Calculated properties

1. ZnGeAs2 (Pna2_1, #33): r²SCAN+rVV10 effective hole mass mh* along the direction of largest mass 0.81 m0, energy separation to the next band at the valence band maximum 0.06 eV, minimum interband spacing to the next-higher band over near-edge electron states 0.07 eV, minimum splitting between the top two valence bands near the VBM 0.00 eV; vs experimental value: ZnGeAs2 (chalcopyrite, I-42d): hole mass 0.4 m_e
2. HfNb3GaC3 (R3m, #160): r2SCAN theoretical density 8.85 g/cc, cohesive energy 7.13 eV/atom, DOS at the Fermi level 0.209 per eV per atom
3. α-NaFeO2-type SrHfN2 (R-3m, #166): r2SCAN theoretical density 8.56 g/cc, signed distance to the hull of all other phases (positive above) 17 meV/atom, cohesive energy 6.03 eV/atom
4. MgBr2O4 (P21/c): r2SCAN atomic volume 16.8 Å³ per atom
5. CdZnTe2 (R3m): PBEsol, harmonic lowest zone-centre optic phonon wavenumber calculated with PBEsol (negative when imaginary) 34 cm^-1, GGA-PBEsol frequency of the top Gamma-point phonon excluding the LO shift 175 cm^-1, lowest phonon frequency at cell-doubling q-points (PBEsol, negative if imaginary) 26 cm^-1, PBEsol frequency of the most unstable phonon mode (negative, or 0 if no mode is unstable) 0 cm^-1, highest phonon frequency calculated with PBEsol 191 cm^-1, ⟨ωph⟩ from PBEsol 112 cm^-1
6. Rb2AgAsCl6 (Fm-3m, #225): r²SCAN+rVV10 total magnetic moment per atom 0.00 μB per atom
7. Ca4GeS5 (I4/mmm): HSE06 ΔHf -1.87 eV/atom
8. Ga3IrS3 (Cm, #8): r²SCAN+rVV10 atomic volume 18.0 Å³ per atom
9. Pr2MgGe2 (P4/mbm, #127): r2SCAN ΔHf -0.85 eV/atom
10. Li8TiS6 (P63cm): r2SCAN total magnetic moment per atom 0.00 μB per atom
11. PN (Pnma, #62): HSE06 total magnetic moment per atom 0.00 μB per atom
12. Al2UO6 (P-31m, #162): r2SCAN atomic volume 10.4 Å³ per atom
13. Sr3PbS4 (Pm-3m, #221): r2SCAN average electron effective mass 0.24 m0
14. PbCdHf2O6 (R3, #146): r2SCAN theoretical density 9.59 g/cc, signed distance to the hull of all other phases (positive above) 45 meV/atom, cohesive energy 6.10 eV/atom
15. Pb2MgWO6 (Pmn2_1, #31): r2SCAN atomic volume 13.0 Å³ per atom; vs experimental value: Pb2MgWO6 (Pnma): volume 12.88 Å³/atom (diffraction)
16. NaLaO2 (I4_1/amd, #141): r²SCAN+rVV10 theoretical density 4.96 g/cc, signed distance to the hull of all other phases (positive above) -63 meV/atom, cohesive energy 5.69 eV/atom
17. Ca3MgCd4Zn2 (P4/mbm, #127): PBEsol atomic volume 22.7 Å³ per atom
18. TiSe3 (P21/m), no spin: r²SCAN+rVV10 theoretical density 5.44 g/cc, cohesive energy 4.22 eV/atom
19. BaPb2P2 (P6_3/mmc, #194): r²SCAN+rVV10 ΔHf -0.58 eV/atom
20. CaAgAl2 (R-3m, #166): PBEsol ΔHf -0.34 eV/atom
21. Na2AlO2 (R-3m), wavelength: 633, thickness: 10: PBEsol CIE a* -12, yellowness (b*) 35, chroma C* 37, α_sol (flat surface) 41 %, luminous transmittance in daylight (10 nm film) 99 %, hyperbolic window width ΔE 2.34 eV
22. Cs2SnF4 (Fmm2, #42): r2SCAN atomic volume 25.2 Å³ per atom
23. vacancy-ordered double perovskite Rb2PtBr6: r²SCAN+rVV10 with independent particles and r²SCAN+rVV10's gap, where absorption reaches 1 per μm (remark: by direct transitions alone, 0.66 eV above the indirect gap) optical absorption edge taken at α = 1 μm⁻¹ 1.96 eV
24. WSe2 (P6_3/mmc, #194): HSE06+D3 calculated direct band gap 2.12 eV, theoretical density 9.99 g/cc, signed distance to the hull of all other phases (positive above) -637 meV/atom; vs experimental value: smallest direct gap 1.71 eV (2H, 77 K, A exciton transition energy, exciton binding not added), density 9.2 g/cm³